Simulation summary

formula; symmetry; case; functional; remark; cell volume per atom [Å^3/atom]; experiment
ordered ZnS0.25Se0.5Te0.25; #25; -; MS0; -; 23.4; -
BaCdCu2Hg; #22; -; PBEsol; -; 22.2; -
ScBiO3; #148; -; PBEsol; -; 13.6; ScBiO3 (C2): volume = 13.73 Å³/atom (diffraction)
Mg2PbGeBi4; #82; -; r2SCAN+D3(BJ); -; 36.2; -
Ti3GaB4; #47; -; PBEsol; -; 10.0; -
bixbyite indium(III) oxide; #206; -; PBEsol; -; 13.1; volume = 12.94 Å³/atom (diffraction)
scandium orthophosphate (ScPO4); #14; -; PET-OMAD-S (machine-learned potential); -; 9.3; ScPO4 (I41/amd): volume = 10.50 Å³/atom (diffraction)
MgMnTeO6; #149; -; HSEsol; not the ground state; 10.5; -
Al2PBi; #122; +3% uniaxial strain along [001]; r²SCAN; -; 25.8; -
CaPdNiP2; #119; +3.6% uniaxial strain along [001]; r²SCAN; -; 15.6; -
NaK3TiS4; #215; -; r²SCAN; -; 44.8; -
BaLa2InN; #123; -; r²SCAN; -; 29.4; -
cubic perovskite BaMoO3; #221; +3.6% biaxial strain in the (001) plane; PBEsol+U; -; 13.6; -
In2Ga6Se7S; P3m1; +1% biaxial strain in the (0001) plane; rVV10; -; 26.8; -
A15 Mo3Al; Pm-3n; -; LDA; -; 14.6; -
Mg2PtRhCu4; #139; -; HSE06; -; 13.7; -